crystal	symmetry	theory	volume per atom [Å³/atom]	measured
ReWCaKO8	P2/c, #13	r²SCAN	14.5	-
pyrite-type osmium diselenide	-	r²SCAN	17.8	volume 17.52 Å³/atom (diffraction)
V4FeS8	F-43m, #216	r²SCAN	17.9	-
RhGa3Au4O8	P6_3/mmc, #194	r²SCAN	12.2	-
ordered CaGe0.5Si0.5	Amm2, #38	r²SCAN	24.1	-
HPC-bismuth(III) oxide	-	r²SCANh	15.1	Bi2O3 (P-421c): volume 16.91 Å³/atom (diffraction)
ThCaSe2	R-3m, #166	r²SCAN	25.8	-
barium dititanate	C2, #5	r²SCAN	12.8	volume 12.70 Å³/atom (293 K, diffraction)
MoBO3	P63/m	HSE06	11.6	-
Ti4N3	I4/mmm, #139	r²SCAN	10.8	-
BiSc4O5	I-4m2	r²SCAN	14.8	-
LiZr2RhIrCuSn2	P-4m2	r²SCAN+rVV10	16.6	-
orthorhombic scandium molybdate	-	r²SCAN	18.2	-
Sc2Mg5N	R-3m	r²SCAN	20.3	-
In2Cs3Sb3	Cmcm, #63	r²SCAN+rVV10	44.3	-
lithium scandate	I4_1/amd, #141	r²SCAN	10.1	-
Ta3Ni2Nd3O14	C2, #5	r²SCAN+U	12.8	-
CdSr2H4F2	I4/mmm, #139	r²SCAN	13.4	-
Tc3Hf4ScO	P4/mmm, #123	r²SCAN	16.7	-
HgAgBa4SiSb	P4/mmm, #123	r²SCAN+rVV10	34.3	-
Cs2TlScB2O6	P2_1, #4	r²SCAN	19.0	-
IrAlMgS4	Imma, #74	r²SCAN	18.6	-
Re2PdO8	C222_1, #20	vdW-DF3-opt2	15.3	-
VNb2Na3Te6	P6_3/mcm, #193	r²SCAN+rVV10	25.4	-